Simulation summary

Within LDA+SOC, wurtzite SiGe [P63mc] (at 2 GPa) is found to have a calculated band gap of 0.25 eV. In the lab, Si0.5Ge0.5 (alloy, amorphous) shows an optical gap of 1.45 eV (film, hydrogenated a-Si,Ge:H, about 50 at.% Ge, glow discharge, Tauc plot).
Within PBE, Ba2ZrTiO6 [Fm-3m] (at 20 GPa) is found to have an a of 7.966 Å, a volumetric mass density of 6.697 g/cm^3, a nearest-neighbor distance averaged over all atoms of 2.121 Å, a minimum first-shell coordination distance d_min of Zr of 2.050 Å, a longest Zr–X distance (X = first-shell neighbor) of 2.050 Å and a dilatation ΔV/V of -9.695 %.
Ta2Ag [P-3m1, trigonal] was studied in PBE (remark: without LO-TO splitting), where its maximum zone-center phonon frequency (no LO-TO splitting) equals 143 cm-1.
δ-hafnium nitride (-3% uniaxial strain parallel to [001]) was studied in PBE, where its average volume per atom equals 11.4 Å3/atom. As measured, unstrained HfN (Fm-3m) has a volume of 11.53 Å³/atom (diffraction).
Within GFN1-xTB (tight binding), B3NP2 [Imm2, orthorhombic] is found to have a wavenumber of the lowest-lying optical phonon at the Brillouin zone centre (negative if imaginary) of 265.9 cm-1.
Within PBEsol, anti-CdCl2-type cesium oxide ((0001) biaxial strain, ε = -3.6%) (remark: without LO-TO splitting) is found to have a maximum zone-center phonon frequency (no LO-TO splitting) of 316 cm-1.
RuCo2Ni [P3m1, trigonal] was studied in PBEsol, where its average volume per atom equals 11.2 Å3/atom.
TiTaMoAl [F-43m, cubic] was studied in PBE, where its intraband plasma frequency ωp (isotropic average) equals 1.765 eV and its direction-averaged ρλ equals 59.58 10⁻¹⁶ Ω m².
Within PBE, SnGe [P63/mmc, hexagonal] is found to have a D(E) averaged from about 0.2 eV below to about 0.2 eV above EF of 0.525 states/eV per atom and an average band velocity magnitude at EF of 10.53 10⁵ m/s.
Within PBE, cobalt disilicide [P4/mmm, tetragonal] is found to have a calculated band gap of 0.00 eV.
B1 indium nitride was studied in LDA, where its average volume per atom equals 12.4 Å3/atom. In the lab, InN (P63mc) shows a volume of 15.39 Å³/atom (diffraction).
2H-silicon carbide [P63mc, hexagonal] (from an initial WZ structure) was studied in SevenNet-l3i5+D3(BJ) (machine-learned potential), where its total energy with respect to the P63mc structure (form 1) equals 0.62 meV atom⁻¹.